{"compound": "rock-salt tantalum(IV) carbide", "space_group": "Fm-3m", "system": "(001) facet, t_film = 11.1 Å", "method": "DFT (PBEsol)", "work function [eV]": 3.69, "expt.": "work function = 4.3 eV ((001) face, experiment quoted from Aizawa)"}
{"compound": "Zn2Cd4S5Se", "space_group": "P1", "system": "neutral H in an interstitial position, relative to the pure elements, supercell of 24 atoms", "method": "PET-OMAD-S (machine-learned potential)", "formation energy [eV]": 1.34}
{"compound": "HgK2O2", "space_group": "I4/mmm", "system": "(110) facet, t_film = 8.3 Å", "method": "DFT (PBEsol)", "surface energy [J/m2]": 0.19}
{"compound": "GaAlCu2O4", "space_group": "P-3m1", "system": "(11-20) facet, t_film = 7.4 Å", "method": "HSE06 hybrid DFT", "ionization energy [eV]": 5.66}
{"compound": "NiFe3Sb3As5", "space_group": "Pm", "method": "AM05", "remark": "doubtful: it includes the strain energy of another functional's geometry", "formation energy [eV/atom]": -0.21}
{"compound": "NbTaMgO6", "space_group": "P-421m", "system": "(100) facet, t_film = 9.5 Å", "method": "vdW-DF-cx", "theoretical smallest direct gap [eV]": 2.760}
{"compound": "β-Ge3N4", "space_group": "P63/m", "system": "(0001) surface, 7.8 Å film", "method": "HSE06@PBE", "ionization energy [eV]": 6.78}
{"compound": "AISe", "space_group": "P4/nmm", "system": "(100) facet, t_film = 3.9 Å", "method": "DFT (PBE)", "density of states within about 0.2 eV of the Fermi level [states/eV per atom]": 0.228}
{"compound": "CoPdAs", "space_group": "Pnma", "system": "(010) surface, 7.4 Å film", "method": "DFT (PBE)", "surface energy [J/m2]": 1.36}
{"compound": "Si4GeC3", "space_group": "P-43m", "system": "neutral Si interstitial, 32-atom cell, from the pure elements", "method": "DFT (PBE)", "formation energy [eV]": 2.39}
{"compound": "caesium hexafluoroarsenate", "space_group": "R-3", "system": "(11-20) facet, t_film = 7.4 Å", "method": "HSE06@PBE", "theoretical smallest direct gap [eV]": 8.340}
{"compound": "Nb3N5", "space_group": "Cmcm", "method": "DFT (PBE)", "remark": "doubtful: it includes the strain energy of another functional's geometry", "formation energy [eV/atom]": -0.84}
{"compound": "Ni3IrTi4Si4", "space_group": "Pm", "system": "neutral Ir on the Ni site (site 3 of 3), 24-atom simulation cell", "method": "r2SCAN meta-GGA", "mean outward shift of the defect site's first shell of neighbours [Å]": 0.026, "largest shift of a host atom [Å]": 0.086}
{"compound": "CrGeTe2", "space_group": "Pnnm", "method": "PET-OMat-S (machine-learned potential)", "lowest optical phonon at the zone centre (negative if imaginary) [cm⁻¹]": -27.99}
{"compound": "SnSTe", "space_group": "P3m1", "system": "sheet, 1 layer", "method": "r²SCAN+D3(BJ)", "cleavage energy [J/m2]": 0.32}
{"compound": "Cd6SSe5", "space_group": "R3", "system": "Sb substituting for Cd (site 3 of 4), 1 in 12", "method": "DFT (PBEsol)", "remark": "doubtful: the moment doesn't fit the electron count, so bands are partly filled on this k-mesh", "net spin moment of the cell [μB]": 0.778, "largest spin moment on one atom [μB]": 0.154}